- GaAl3N3P (Cm), neutral V_Ga defect (next to 4 N), 32-atom host supercell: RS-DDH (remark: doubtful: the moment doesn't fit the electron count, so bands are partly filled on this k-mesh) theoretical maximum gap around the Fermi energy 0.583 eV, theoretical gap between the highest occupied and lowest unoccupied levels 0.000 eV, net spin magnetisation per cell 2 μ_B, largest atomic spin magnetic moment 0.514 μ_B
- Ni2Mo3O8 (P63mc): SOGGA11 (remark: doubtful) theoretical maximum gap around the Fermi energy 0.220 eV [measured: band gap = 1.7 eV (polar hexagonal A2Mo3O8 (kamiokite type), single crystal, optical transmittance)]